Simulation summary

- CoSrSi (P4/nmm): HSE12s average volume per atom 22.8 Å^3/atom
- TiGeSi (Imm2): HSE06 hybrid DFT average volume per atom 14.8 Å^3/atom
- HfIrSi2 (Pmn21): HSE12s average volume per atom 15.1 Å^3/atom
- CuSn (R-3m): vdW-DF-cx average volume per atom 18.4 Å^3/atom; vs experiment: CuSn (P63/mmc): volume = 19.33 Å³/atom (diffraction)
- HgCd$_{2}$MgTe$_{4}$ (P-42m): LAK average volume per atom 36.9 Å^3/atom
- ordered Cd$_{0.25}$Hg$_{0.75}$F$_{2}$ (Pm): r2SCAN meta-GGA average volume per atom 12.7 Å^3/atom
- SnPtBa (P-6m2): DFT (PBEsol) average volume per atom 28.7 Å^3/atom
- BaSrAg₂P₂ (P3̄m1), -1.2% isotropic strain within the (0001) plane: PET-MAD-S 1.6 (machine-learned potential) average volume per atom 24.3 Å^3/atom
- Cs2AgInCl6 double perovskite (Fm-3m): r²SCAN+D3(BJ) average volume per atom 28.5 Å^3/atom; vs experiment: volume = 28.68 Å³/atom (213 K, diffraction)
- Ir$_{2}$CaBaGe$_{6}$ (Amm2), under 9 GPa: r2SCAN meta-GGA average volume per atom 18.8 Å^3/atom
- Al$_{2}$In$_{4}$PSb$_{5}$ (P3m1), ε$_{biax}$ = +1.5% in the (0001) plane: DFT (PBEsol) average volume per atom 31.8 Å^3/atom
- PtPd$_{5}$La$_{4}$Ca$_{2}$ (I4/mmm): HSE06 hybrid DFT average volume per atom 24.1 Å^3/atom